First-principles data

HfZnAl$_2$ (P4/mmm, tetragonal) by DFT (PBEsol) → formation energy -0.40 eV per atom
RbBa2Al5Si3O16 (P1) by DFT (r2SCAN) → formation energy -3.18 eV per atom
ZnSiAs2 (Pna21) by r²SCAN+rVV10 → formation energy -0.26 eV per atom; vs lab value: ZnSiAs2 (I-42d): formation enthalpy = -92.9 kJ/mol
Rb$_{12}$Th$_6$Se$_{19}$ (Cm, monoclinic) by r²SCAN+rVV10 → formation energy -1.75 eV per atom
half-Heusler MgPtSb by DFT (r2SCAN) → formation energy -0.79 eV per atom
ScAs (scandium arsenide) (P6$_3$/mmc, hexagonal) by DFT (r2SCAN) → formation energy -1.51 eV per atom; vs lab value: ScAs (Fm-3m): formation enthalpy = -268 kJ/mol (298 K, thermochemical tables)
NaPbZrVO$_6$ (R3m, rhombohedral) by DFT (r2SCAN) → formation energy -2.52 eV per atom
AgCu$_2$TaTe$_4$ (P-42m, tetragonal) by r²SCAN+rVV10 → formation energy -0.27 eV per atom
CaZnO$_2$ (Pnma, orthorhombic) by DFT (r2SCAN) → formation energy -2.39 eV per atom
Cu3Ge (I4/mmm) by DFT (PBEsol) → formation energy -0.01 eV per atom
BeGa2GeN4 (Pc) by DFT (r2SCAN) → formation energy -0.70 eV per atom
YScAl$_2$O$_6$ (P-3m1, trigonal) by DFT (r2SCAN) → formation energy -3.53 eV per atom